Calculated properties

According to hybrid DFT (HSE06), TaB (space group Cmcm) (-0.8% biaxial strain in the (001) plane) has a V/N of 11.1 Å3/atom. Experimentally, unstrained TaB (Cmcm) has a volume of 11.21 Å³/atom (diffraction).